Computed values

[DFT-PBE] Al1 As1 Ga1 In2 P3 in Pmm2, at a pressure of 3 GPa: V/N = 23.2 A^3/atom
[DFT-r2SCAN] Ba2TiSnO6 in Fm-3m: V/N = 13.5 A^3/atom
[DFT-PBE] MgTiO3 in R3m (remark: doubtful: the cell isn't fully relaxed): V/N = 12.0 A^3/atom; vs experiment: MgTiO3 (R-3): volume 10.25 Å³/atom (diffraction)
[MACE-MPA-0+D3(BJ) (machine-learned potential)] As1 Li1 Se2 in Cm: V/N = 20.6 A^3/atom; vs experiment: As1 Li1 Se2 (Cc): volume 21.74 Å³/atom (100 K, diffraction)
[DFT (LDA)] As2 Pd2 Sr1 in I4/mmm, at a pressure of 4 GPa: V/N = 18.3 A^3/atom
[DFT-PBE] Cd1 O3 Se1 in Pnma, +1.6% (010) biaxial strain: V/N = 14.8 A^3/atom; vs experiment: unstrained Cd1 O3 Se1 (Pnma): volume 13.43 Å³/atom (298 K, diffraction)
[DFT-r2SCAN] Cu1 S1 in P6₃mc: V/N = 17.2 A^3/atom; vs experiment: Cu1 S1 (P63/mmc): volume 16.97 Å³/atom (diffraction)
[PET-OMat-S (machine-learned potential)] Hg1 Pb1 Te2 in R3̄m, at a pressure of 4 GPa: V/N = 29.6 A^3/atom
[PBE+D3(BJ)] As1 Br1 Mo1 in R3m: V/N = 19.7 A^3/atom
[DFT-PBEsol] Ag3 Cl1 S1 in R3: V/N = 20.5 A^3/atom
[DFT-PBEsol] B1 NaBr: V/N = 26.1 A^3/atom; vs experiment: volume 26.65 Å³/atom (305 K, diffraction)
[DFT-PBEsol] Al2 Zn1 in I4/mcm, at a pressure of 9 GPa: V/N = 14.6 A^3/atom
[DFT-PBEsol] As4 Mo3 Nb1 in Pm, +0.5% (001) biaxial strain: V/N = 16.3 A^3/atom
[MACE-MPA-0 (machine-learned potential)] Au1 Ni7 in Fm3̄m: V/N = 11.8 A^3/atom
[DFT-PBEsol] ordered In₀.₈Al₀.₂P in Imm2, at a pressure of 2 GPa: V/N = 24.0 A^3/atom
[DFT-r2SCAN] anti-ThCr2Si2-type La₂BiO₂: V/N = 23.6 A^3/atom